First-principles data

* ordered Cs0.5Rb0.5S in Imm2, #44: PBEsol+D3(BJ) cell volume per atom 35.9 Å³/atom
* intermetallic Cs2CdPb in Cmcm, #63: PET-OMat-S (machine-learned potential) cell volume per atom 50.5 Å³/atom
* Au4In2SnSb in Pmm2: GGA-PBEsol cell volume per atom 21.2 Å³/atom
* Cd3Se2Te in Imm2, #44: HSE cell volume per atom 31.0 Å³/atom
* InAl2Si3C3N3 in P31m, #157: GGA-PBEsol cell volume per atom 11.1 Å³/atom
* KSrBi in P63/mmc: WC cell volume per atom 36.2 Å³/atom
* Fe2Co2Ni in I4mm: PET-OMat-S (machine-learned potential) cell volume per atom 11.2 Å³/atom
* Sc2C (discandium carbide) in P-3m1, #164: SevenNet-l3i5 (machine-learned potential) cell volume per atom 18.2 Å³/atom
* intermetallic Ta6AgAu3 in Amm2, #38: r²SCAN cell volume per atom 17.5 Å³/atom
* intermetallic WPd4 in I4/m, #87: GGA-PBEsol cell volume per atom 14.5 Å³/atom
* ordered Sn0.5Ge0.5PtO4 in Immm, #71: r²SCAN+rVV10 cell volume per atom 10.7 Å³/atom
* Pb3Se2S in Cmcm: SOGGA cell volume per atom 27.4 Å³/atom
* CuZnAg4La8Mg2 in P2/m, #10: PET-OMAD-S (machine-learned potential) cell volume per atom 26.7 Å³/atom
* intermetallic Ca2MgPt2 in Immm, #71: PET-OMat-S (machine-learned potential) cell volume per atom 22.4 Å³/atom
* ScHfCoZn in P4mm: r²SCAN cell volume per atom 17.0 Å³/atom
* H2HgNBr in Pmma, #51: LDA cell volume per atom 15.1 Å³/atom
* Si2N2O (disilicon dinitride oxide) in Cmc21, #36: GGA-PBEsol cell volume per atom 12.0 Å³/atom [experiment: volume 11.76 Å³/atom (diffraction)]
* intermetallic PdPt3In4 in Im-3m, #229: HSE cell volume per atom 17.6 Å³/atom
* Y3IrNi2Al3 in P-62m: r²SCAN cell volume per atom 18.6 Å³/atom
* RaS2 in C2/c: GGA-PBEsol cell volume per atom 30.5 Å³/atom
* intermetallic IrCuZnGa in I-4m2, #119: MACE-MPA-0 (machine-learned potential) cell volume per atom 13.7 Å³/atom
* intermetallic FeCo3Pd2 in P-3m1, #164: GGA-PBEsol cell volume per atom 12.2 Å³/atom
* CrInCs2I5Cl in I4mm, #107: MACE-MPA-0 (machine-learned potential) (remark: not the ground state) cell volume per atom 42.9 Å³/atom
* B3AlNP3 in Amm2, #38: GGA-PBEsol cell volume per atom 11.7 Å³/atom